DFT results

r2SCAN+D3(BJ) run on Sb6S3Se2Te4 [Cm, #8] finished: enthalpy of formation = -0.21 eV/atom
HSE run on ordered MoSe0.5Te1.5 [P2/m, #10] finished: electron effective mass m* = 0.53 m_0
SOGGA11 run on BaCaSr2Cd4 [Pm] finished: theoretical E_gap = 0.00 eV
HSE12s run on molybdenum, (001)-oriented film, about 8 Å thick, with W for the outermost Mo finished: electron work function = 4.28 eV
r²SCAN run on NbMo2N3 [P6_322, #182] finished: mean atomic volume = 10.2 Å^3/atom
rVV10 run on Hf2ZrS4Te2 [C2/m, #12] finished: wavenumber of the lowest-lying optical phonon at the Brillouin zone centre (negative if imaginary) = 50.20 cm⁻¹
PBEsol+DMFT run on (110) Hf2VC3 surface [I4/mmm, #139], 4.5 Å film finished: largest long-lived d-shell local moment in the paramagnetic state = 0.170 Bohr magnetons, largest equal-time local magnetic moment of any d shell = 1.752 Bohr magnetons, quasiparticle mass enhancement = 1.131
GGA-PBEsol run on CoRu5Ni6Cu3 [P31m, #157] finished: theoretical density = 10.45 g/cm3, average distance from each atom to its closest neighbor = 2.498 angstrom, cell parameter a = 4.482 angstrom, unit-cell edge length c = 10.11 angstrom, Co–neighbour distance averaged over the 12 closest atoms = 2.551 angstrom, Ru–neighbour distance averaged over the 12 closest atoms = 2.563 angstrom
HSE run on Lu2Sc2Cu4O4Se3S [I4mm, #107] finished: theoretical E_gap = 2.36 eV
r2SCAN+rVV10 run on SrOsO3 [C2/m], (001) surface, 16.4 Å film (remark: doubtful: the gap is so narrow that the bands may be crossed or inverted) finished: theoretical smallest direct gap = 0.162 eV
r²SCAN run on (11-20) ordered In0.5Ga0.5P surface [R-3m, #166], 6.0 Å film finished: conduction band minimum below the vacuum level = 4.72 eV
HSE12s run on Zr2CoNiSb2 [Fdd2, #43], Pt_Co center, 1 in 4 finished: average DOS within approximately ±0.4 eV of the Fermi level = 0.369 states/eV per atom
r2SCAN+SOC run on (100) InGaBSb3 surface [Imm2, #44], 8.3 Å film finished: electron work function = 4.34 eV
vdW-DF-cx run on TaVN [P3m1, #156], Bi_Ta center, 1 in 9 finished: average DOS within approximately ±0.4 eV of the Fermi level = 0.639 states/eV per atom
HSE12 run on LaRu2GeSi [I4mm], (100) surface, 4.2 Å film finished: average DOS within approximately ±0.2 eV of the Fermi level = 0.533 states/eV per atom
HSE run on GdPdSb [P63mc], (10-10) surface, 7.9 Å film finished: largest atomic spin magnetic moment = 7.108 Bohr magnetons
HSE run on (100) CaRuSn surface [P4/nmm, #129], 9.0 Å film finished: average DOS within approximately ±0.2 eV of the Fermi level = 0.292 states/eV per atom
r²SCAN run on SrCaAg3 [Cmcm], (001) surface, 9.3 Å film finished: electron work function = 3.17 eV
PET-OMat-S (machine-learned potential) run on CaHf2Ir2 [I4/mmm, #139], Sc_Hf center, 1 in 10 finished: energy of substitution = 0.08 eV
HSE run on Sc2Ru3Al [Cmmm, #65] finished: average DOS within approximately ±0.2 eV of the Fermi level = 0.536 states/eV per atom
PET-OMAD-S (machine-learned potential) run on TiRu2Ge [Fm-3m], (110) surface, 4.3 Å film finished: γ_surf = 2.25 J m-2
r²SCAN run on (11-20) ordered Ta0.5Nb0.5C surface [R3m, #160], 7.7 Å film finished: electron work function = 3.95 eV
GGA-PBEsol run on (010) ytterbium dibromide surface [Pbca, #61], 13.5 Å film finished: γ_surf = 0.42 J m-2
AM05 run on Mg3CdTe4 [P-4m2], Sb substituting for Te (next to 2 Cd and 2 Mg), 1 in 16 (remark: doubtful) finished: theoretical largest energy gap near the Fermi level = 1.489 eV [observed: Mg3CdTe4 (alloy, F-43m): band gap 2.8 eV (film)]